DFT results

Formula, Symmetry, System, Functional, Remark, Result, lab value
YIrP2, I-4m2, -, LDA (VWN), -, N(E) within ~0.2 eV of EF 0.453 states/eV per atom; ⟨vF⟩ 4.507 10⁵ m/s, -
titanium carbide (Ti4C5), "I4/m, No. 87", in the Ti4N5 lattice, DFT-PBEsol, -, lowest optical-branch frequency at the BZ center (negative for an imaginary mode) 212.9 cm⁻¹, -
Sr2CaSe3, P-3m1, -, DFT (LDA), -, "second-order elastic constant C13 36.33 GPa; second-order elastic constant C33 84.44 GPa; second-order elastic constant C44 43.11 GPa; Hill-averaged Poisson ratio 0.240; vL (polycrystal) 4.576 km s⁻¹; speed of sound (shear waves, polycrystal) 2.676 km s⁻¹", -
BaRaCaWO6, "F-43m, No. 216", -, vdW-DF2, -, heat of formation -3.19 eV per atom, -
PbAt2, "P6_3mc, No. 186", uniaxial strain ∥ [11-20]: -1.2%, DFT-HSE06, -, calculated lowest direct bandgap 2.107 eV, -
Cs2TaOBrCl4, "I4mm, No. 107", -, WC, -, heat of formation -2.18 eV per atom, -
rutile iron dioxide, -, -, DFT-r2SCAN, not the ground state; doubtful, atomic volume 8.5 Å³ per atom, FeO2 (P1): volume 14.21 Å³/atom (diffraction)
V2Rh3 intermetallic, "Immm, No. 71", at a pressure of 12 GPa, DFT-PBEsol, -, atomic volume 12.8 Å³ per atom, -
BaNi, P63/mmc, on the lattice of BaPt, PBEsol+DMFT, -, largest persistent d-electron local moment in the paramagnet 0.084 Bohr magnetons; maximum instantaneous local moment of a d shell 0.885 Bohr magnetons; quasiparticle mass enhancement 1.197, -
NaBa2TlI6, R3, -, PBEsol+D3, doubtful, hole effective mass mh* harmonically averaged over directions 3.561 mₑ, -
Sc2SiTe, "R3m, No. 160", in the Sc2GeTe lattice, DFT-r2SCAN, -, ρλ perpendicular to the c-axis 69.52 10⁻¹⁶ Ω m²; product of resistivity and electron mean free path along the c direction 48.30 10⁻¹⁶ Ω m², -
Ni2AuGa, P4/mmm, -, OFR2, -, atomic volume 12.8 Å³ per atom, -
HfNb2C3, P-3m1, -, DFT-r2SCAN, -, heat of formation -0.86 eV per atom, -
silver beryllium arsenide (AgBeAs), "P6_3/mmc, No. 194", -, PET-MAD-S 1.6 (machine-learned potential), -, atomic volume 17.2 Å³ per atom, -
Mg3Cd3Se5Te, "P3m1, No. 156", uniaxial strain ∥ [0001]: -1.6%, DFT-r2SCAN, -, elastic strain energy 1.260 meV/atom; uniaxial stress σ (positive in tension) -0.867 GPa, -
Bi2S2Te, "C2/m, No. 12", uniaxial strain ∥ [100]: +1.5%, r2SCAN+D3(BJ), -, lowest optical-branch frequency at the BZ center (negative for an imaginary mode) 43.77 cm⁻¹, -
TlMgInI2Br4, "C2, No. 5", -, DFT-HSE06, -, heat of formation -1.13 eV per atom, -
TiSSe, "P6_3mc, No. 186", in the SnSSe lattice, rVV10, without LO-TO splitting, maximum zone-center phonon frequency (no LO-TO splitting) 269 cm⁻¹, -
barium vanadium palladium oxide (BaV2PdO8), "P-3, No. 147", biaxially strained by -2% in the (11-20) plane, SevenNet-l3i5 (machine-learned potential), -, atomic volume 15.0 Å³ per atom, -
strontium zinc copper arsenide (Sr2ZnCuAs2), "P-6m2, No. 187", -, SCAN, -, atomic volume 23.0 Å³ per atom, -
Rb2InBiBr4Cl2, P1, -, DFT-PBEsol, -, heat of formation -1.32 eV per atom, -
ScCoSi, P4/nmm, -, DFT-HSE06, -, atomic volume 15.0 Å³ per atom, -
L10 AuCu, P4/mmm, "-2.4% uniaxial strain along [001], other dimensions held", PET-OMat-S (machine-learned potential), -, lowest optical-branch frequency at the BZ center (negative for an imaginary mode) 161.2 cm⁻¹, -
TaW4Ti, Cmm2, -, DFT-r2SCAN, -, electron-phonon resistivity at 300 K 26.2 μΩ-cm, -